W₂CSi in Pmn2₁, No. 31 was studied in HSEsol+SOC, where its mean atomic volume equals 12.6 A^3/atom. Within DFT-r2SCAN, In4AlN5 in I-4m2 is found to have a mean atomic volume of 14.4 A^3/atom. Within DFT-PBEsol, FeSn2 in P4/mmm is found to have a mean atomic volume of 19.2 A^3/atom. Measurements on FeSn2 (I4/mcm) find a volume of 18.92 Å³/atom (295 K, diffraction). SrMg2Ag4 in I4/mmm was studied in HSE12s, where its mean atomic volume equals 22.1 A^3/atom. La2NiGa3 in Pmm2 was studied in DFT-r2SCAN, where its mean atomic volume equals 22.6 A^3/atom. moganite (silica) (biaxially strained by +3% in the (100) plane) was studied in non-SCC DFTB (tight binding) (remark: doubtful), where its mean atomic volume equals 13.3 A^3/atom. In experiments on unstrained SiO2 (C2/c), the volume is 12.67 Å³/atom (298 K, diffraction). In₂B₂PSb₃ in R3m, No. 160 was studied in DFT (LDA), where its mean atomic volume equals 22.8 A^3/atom. Within r²SCAN+rVV10, the Ti-Ni compound Ti₂Ni₃ in C2/m, No. 12 is found to have a mean atomic volume of 12.4 A^3/atom.